compound	symmetry	case	functional	remark	result	measured
ordered SrIrSn0.5Si0.5	P4mm	-	LDA	-	computed bandgap energy 0.00 eV	-
Ba1 O8 Pd1 V2	P-3	-	GGA-PBEsol	-	bulk modulus K 40 GPa	-
Ag1 Au1 In2	Amm2	-	mBEEF	-	computed bandgap energy 0.00 eV	-
copper aluminum ditelluride	Pm	at 1.5 GPa	rVV10	-	lowest optical-branch frequency at the BZ center (negative for an imaginary mode) 31.58 cm⁻¹	-
Ba1 Ca2 O3	Immm	-	GGA-PBEsol	-	lowest optical-branch frequency at the BZ center (negative for an imaginary mode) -144.9 cm⁻¹; mean electronic dielectric constant ε_∞ 4.024; orientationally averaged refractive index in the long-wavelength limit 2.006	-
SrLaAgS3	C2/m	-	GGA-PBEsol	doubtful	directional harmonic mean hole mass ⟨1/m_h*⟩⁻¹ 0.442 m_0	-
Al1 In2 P3	P-3m1	-3% biaxial strain parallel to (0001)	HSE	-	DOS within ~0.2 eV of E_F 0.356 states/eV per atom	-
Cr1 Mo1 V2	Fm-3m	-	HSE	without LO-TO splitting	highest Γ-point phonon frequency 319 cm⁻¹	-
Al1 Ni2 Y2	Immm	same cell size and shape as Er2Ni2Al	HSE	-	DOS within ~0.2 eV of E_F 0.466 states/eV per atom	-
chalcopyrite zinc germanium nitride	-	-	GLLB-SC	-	effective mass of electrons 0.19 m_0	-
ordered In0.5Ga1.5CuO3	C2/m	-	MACE-MPA-0 (machine-learned potential)	doubtful: the cell and its end members may not have kept one structure	formation energy referenced to the R-3m phases of CuGaO2 and InGaO2 64.56 meV atom⁻¹	-
Ga1 La4 Mg2 N2 Tl1	I4/mmm	-	PET-OMat-S (machine-learned potential)	-	θ_D^el 285.9 K	-
CsAuF6	R-3m	-1% biaxial strain in the (0001) plane	PBE0-1/3+SOC	without LO-TO splitting	highest Γ-point phonon frequency 658 cm⁻¹	unstrained CsAuF6 (R-3): highest zone-centre phonon = 640 cm⁻¹ (powder, infrared absorption)
Ag1 Pd1 Ti4 Zr6	I4/mmm	-	r²SCAN	-	density 6.617 g/cm3; ⟨d_NN⟩ 2.993 Å; lattice parameter a 4.417 Å; unit cell dimension c 24.52 Å; ⟨d_NN⟩ (Pd site, 12-fold coordination) 3.024 Å	-
Ga1 Sc1 Sr1	P4/nmm	-	PET-MAD-S 1.6 (machine-learned potential)	-	cell volume per atom 28.4 Å³ per atom	-
Al1 Co2 Si1	Immm	-	HSE12s	doubtful	cell volume per atom 10.9 Å³ per atom	-
Ag3AsSe4	P-43m	-0.8% biaxial strain in the (111) plane	r2SCAN+D3(BJ)	doubtful	DOS within ~0.2 eV of E_F 0.356 states/eV per atom	-
beta-zirconium monosilicide	Cmcm	-	GGA-PBEsol	-	cell volume per atom 17.2 Å³ per atom	volume = 17.49 Å³/atom (diffraction)
Te1 Y5	P4/mmm	-	AM05	doubtful: it includes the strain energy of another functional's geometry	formation energy from the elements -0.38 eV per atom	-
ordered Sc0.25In0.25Al0.5N	I-4	-	TPSS	-	computed bandgap energy 2.50 eV	-
body-centered cubic tungsten	-	uniaxial ε_[111] = +1%, ε_⊥ = 0	GGA-PBEsol	-	DOS within ~0.2 eV of E_F 0.463 states/eV per atom; mean magnitude of the group velocity on the Fermi surface 8.140 10⁵ m/s; orientationally averaged unscreened plasma frequency 7.697 eV; intraband plasma energy for polarisation parallel to the basal plane 7.715 eV; c-axis unscreened plasma energy 7.662 eV; product of resistivity and electron mean free path, averaged over directions 8.030 10⁻¹⁶ Ω m²	W (Im-3m): product of resistivity and mean free path = 10.1 10⁻¹⁶ Ω m² (film, by Fuchs' model, Fuchs-Sondheimer fit of resistivity against thickness); unstrained W (Im-3m): plasma energy = 6.4 eV, plasma energy = 7 eV (infrared surface-wave interferometry), plasma energy = 6.41 eV (Drude fit by eye to infrared optical constants)
ordered Hf0.25Zr0.75P	Pm-3m	-	HSE	-	computed bandgap energy 0.00 eV	-
Al3 As1 P2	Imm2	-	GGA-PBEsol	-	static dielectric constant ε_0 10.9	-
ordered Mg0.75Zn0.25O	Pm-3m	uniaxial ε_[111] = -4.5%, ε_⊥ = 0	r2SCANh	-	computed bandgap energy 4.24 eV	-